DFT results

Formula  Space group  System  expt.  Method  Remark  Result
Li2AgIn  F-43m  (110) surface, 11.5 Å film  -  PBEsol  -  surface energy 0.88 J m-2
NaAgO  I4/mmm  neutral Li interstitial, 36-atom cell, from the pure elements  -  PBEsol+D3  doubtful: it includes the strain energy of another functional's geometry  energy of formation -1.36 eV
(100) silver metagermanate surface  No. 59  d_slab = 4.6 Å  -  PBEsol  -  avg. NN distance rNN 1.884 Å; slab thickness between the outermost nuclei 3.259 Å; shortest interatomic contact 1.717 Å
(112̄0) InAlS₃ surface  No. 161  d_slab = 6.3 Å  -  PBEsol  -  CBM depth below vacuum 4.88 eV
IrCu2Al3  Cmmm  -  -  PET-OMat-S (machine-learned potential)  -  V/N 13.4 Å3/atom
Hf4S7O  P1  -  -  PBEsol  -  a-axis lattice constant 5.941 Å; b-axis lattice constant 6.037 Å; unit-cell parameter c 6.343 Å
PdPt₂Ni₁₂  No. 12  -  -  PBEsol  -  magnetic moment 0.59 μB/atom
CuPd  No. 166  -  -  PBE  doubtful  density of states within about 0.4 eV of the Fermi energy 0.627 states/eV per atom
hexagonal Na3Bi  P63/mmc  -  Na3Bi (P63/mmc): band gap 0.36 eV (film, 1 layer, 5 K, scanning tunnelling spectroscopy)  HSE06  -  theoretical smallest valence-to-conduction band gap at the same k-point 0.241 eV
(010) HgP₄ surface  No. 14  d_slab = 15.6 Å  -  LDA  -  ionization potential (IP) 5.14 eV
2H-tungsten disulphide  No. 194  -  smallest direct gap 1.97 eV (spectroscopic ellipsometry)  HSE06@PBE  -  theoretical smallest valence-to-conduction band gap at the same k-point 2.320 eV
ScAlTa₂O₈  No. 44  P_O (site 1 of 4), 1/24 substitution  -  RPBE  doubtful: it includes the strain energy of another functional's geometry  substitutional energy 8.19 eV
Bi2Sb4Te9  P1  -  -  r2SCAN+D3(BJ)  -  a-axis lattice constant 4.312 Å; b-axis lattice constant 10.70 Å; unit-cell parameter c 11.43 Å
Mg₂CdZnO₄  No. 123  -  -  MACE-MPA-0 (machine-learned potential)  -  bulk elastic modulus 146 GPa
MgAg₃  -  (111) thin film, thickness ≈ 7 Å, Ti substituted for the outermost Mg  -  LDA  -  work function 4.43 eV
Au9HgSn2  C2  (100) surface, 13.1 Å film  -  PBE  -  surface energy 0.42 J m-2
PtCdAl2  P-3m1  -  -  PBEsol  -  theoretical Eg 0.00 eV
CoPtNiAl₃  No. 38  -  -  PBEsol  -  ΔEf -0.73 eV/atom
Mg2SnGeO6  R3  -  -  MACE-MPA-0 (machine-learned potential)  -  bulk elastic modulus 157 GPa
(110) zinc-blende gallium antimonide surface  No. 216  d_slab = 11.0 Å  -  PET-OMat-S+D3(BJ) (machine-learned potential)  -  surface energy 0.67 J m-2
half-Heusler TiPtGe  F-43m  Al substituting for Ge, 1 in 8  -  PBE  -  a-axis lattice constant 5.993 Å; mean dopant-site bond length (CN = 4) 2.585 Å; change in average atomic volume 0.306 %
(110) 3C-silicon carbide surface  -  9.2 Å layer with hydrogen surface passivation  -  HSE06+D3(BJ)  -  ionization potential (IP) 5.75 eV
AuCoAs2  P-3m1  (10-10) surface, 13.3 Å film  -  PBE  -  surface energy 0.51 J m-2
A15 triniobium aluminide  -  -  -  r2SCAN+rVV10  -  V/N 17.3 Å3/atom